First-principles data

| Crystal | Space group | Case | Theory | Result | experiment |
|---|---|---|---|---|---|
| Ca3Mg2Au3 | #162 | neutral Ca antisite on the Au site (CaAu), 48-atom simulation cell | DFT-LDA | density of states within about 0.4 eV of the Fermi energy 0.555 states/eV per atom | - |
| LaNi6Si4 | #187 | Bi atom occupying a Si lattice site (BiSi) (9-fold site), 1 of 12 replaced | HSE12s | density of states within about 0.4 eV of the Fermi energy 0.426 states/eV per atom | - |
| Ti3Nb2C2N3 | #139 | O atom occupying a N lattice site (ON) (next to 2 Nb and 4 Ti), 1 of 15 replaced | r2SCAN+D3(BJ)-ATM | density of states within about 0.4 eV of the Fermi energy 0.375 states/eV per atom | - |
| Sc5GeTe5 | #2 | I atom occupying a Te lattice site (ITe) (site 3 of 3), 1 of 15 replaced | DFT (r2SCAN) | density of states within about 0.4 eV of the Fermi energy 0.357 states/eV per atom | - |
| primitive tetragonal YRh4B4 | - | C atom occupying a B lattice site (CB), 1 of 16 replaced | hybrid DFT (HSE06) | density of states within about 0.4 eV of the Fermi energy 0.291 states/eV per atom | - |
| MgZr2Al | #123 | neutral vacancy on the Zr sublattice (VZr), 36-atom simulation cell | v2-sregTM | density of states within about 0.4 eV of the Fermi energy 0.810 states/eV per atom | - |
| Au2Ag7Ga2 | #12 | - | HSEsol | density of states within about 0.4 eV of the Fermi energy 0.234 states/eV per atom | - |
| A15 Ti3Ir | Pm-3n | Ga substituting for Ti, 1 in 24 | hybrid DFT (HSE06) | density of states within about 0.4 eV of the Fermi energy 0.764 states/eV per atom | - |
| γ′-Ni3Al | - | - | DFT-LDA | density of states within about 0.4 eV of the Fermi energy 1.048 states/eV per atom; spin polarization near EF -17.36 %; highest spin magnetic moment among all atomic sites 0.189 Bohr magnetons | ordered moment 0.075 μB (cubic Cu3Au type (L1_2), for Ni, magnetisation) |
| ZrHf2Ta2Co | #119 | - | hybrid DFT (HSE06) | density of states within about 0.4 eV of the Fermi energy 0.780 states/eV per atom; spin polarization near EF 5.68 % | - |
| alpha-Ta2C | - | La atom occupying a Ta lattice site (LaTa), 1 of 18 replaced | r2SCAN+D3(BJ)-ATM | density of states within about 0.4 eV of the Fermi energy 0.371 states/eV per atom | - |
| Au2Cu13 | #2 | - | DFT (r2SCAN) | density of states within about 0.4 eV of the Fermi energy 0.283 states/eV per atom | - |
| B2 PdAl | #221 | Ni atom occupying a Pd lattice site (NiPd), 1 of 16 replaced | optB86b-vdW | density of states within about 0.4 eV of the Fermi energy 0.342 states/eV per atom | - |
| Ir2Si | #62 | As atom occupying a Si lattice site (AsSi), 1 of 8 replaced | DFT (r2SCAN) | density of states within about 0.4 eV of the Fermi energy 0.481 states/eV per atom | - |
| La3ScZn4 | P4/mmm | neutral Zn-on-La antisite (12-fold site), 32-atom cell | hybrid DFT (HSE06) | density of states within about 0.4 eV of the Fermi energy 0.728 states/eV per atom | - |
| Sc2IrCu | #225 | Zr atom occupying a Sc lattice site (ZrSc), 1 of 16 replaced | HSEsol | density of states within about 0.4 eV of the Fermi energy 0.467 states/eV per atom | - |